First-principles data

Crystal & Symmetry & Case & Method & Result & experiment \\
\hline
tetragonal perovskite BaTiO$_3$ & - & - & LDA & hole mass (harmonic mean over directions) 1.129 m_e & - \\
CaTiF6 & Fm-3m & - & OFR2 & volume 17.3 Å³ per atom & CaTiF6 (R-3m): volume 16.99 Å³/atom (diffraction) \\
Fe3Co & Immm & +1.5% biaxial strain in the (010) plane & MACE-MPA-0 (machine-learned potential) & energy relative to the unstrained cell 6.544 meV/atom; mean in-plane stress, positive in tension 5.753 GPa & - \\
Ir$_5$Cu & P4/mmm & - & PBEsol & volume 13.7 Å³ per atom & - \\